DFT results

With PET-MAD-S 1.6 (machine-learned potential), we obtain for 2H-germanium (-0.5% uniaxial deformation along [11-20]) a V/N of 23.0 A^3/atom. When unstrained Ge (Fd-3m) is measured, the volume is 22.64 Å³/atom (298 K, diffraction). With AM05, we obtain for NiAs-type scandium monotelluride a V/N of 24.6 A^3/atom. Calculations on Al4Ga3As7 (R3m) (ordered R3m structure with 43% unlike-atom pairs) with PET-OMAD-S+D3(BJ) (machine-learned potential) yield a V/N of 22.2 A^3/atom. With GFN1-xTB (tight binding), we obtain for Al2InP3 (Pmm2) ((010) biaxial strain, ε = -3.6%) a V/N of 22.1 A^3/atom. Calculations on NbTi2N3 (Immm) ((001) biaxial strain, ε = +1.5%) with PBEsol yield a V/N of 9.9 A^3/atom. Calculations on Cd4Si3GeN8 (P1) with SevenNet-0+D3(BJ) (machine-learned potential) yield a V/N of 12.3 A^3/atom. With PBEsol, we obtain for Y3In2Al3N8 (Cm) (-1.6% biaxial strain in the (001) plane) a V/N of 11.5 A^3/atom. With PET-OMAD-S (machine-learned potential), we obtain for InGaN2 (P3m1) a V/N of 13.4 A^3/atom. Calculations on ceria (ceric oxide) (+1% uniaxial deformation along [110]) with PBE yield a V/N of 13.7 A^3/atom. In the lab, unstrained CeO2 (Fm-3m) shows a volume of 13.19 Å³/atom (295 K, diffraction). With LDA, we obtain for cobalt monogermanide (Pm-3m) a V/N of 11.6 A^3/atom. With PBE, we obtain for PbGe7 (P3m1) a V/N of 26.1 A^3/atom. With PET-MAD-S 1.6 (machine-learned potential), we obtain for SiGe (R3m) (+1% biaxial strain in the (0001) plane) a V/N of 21.7 A^3/atom. With PET-OMAD-S (machine-learned potential), we obtain for vanadium aluminium carbide MAX phase (P63/mmc) (at a pressure of 3 GPa) a V/N of 11.5 A^3/atom. Calculations on WZ indium monoarsenide ((11-20) biaxial strain, ε = -2.4%) with LDA yield a V/N of 26.7 A^3/atom. As measured, unstrained InAs (F-43m) has a volume of 27.79 Å³/atom (diffraction). With MACE-MPA-0 (machine-learned potential), we obtain for Ga2NAs (Pmn21) a V/N of 17.1 A^3/atom. With PET-OMat-S (machine-learned potential), we obtain for Cu5Ag2Co (P3m1) (-2.25% uniaxial deformation along [1-100]) a V/N of 13.3 A^3/atom.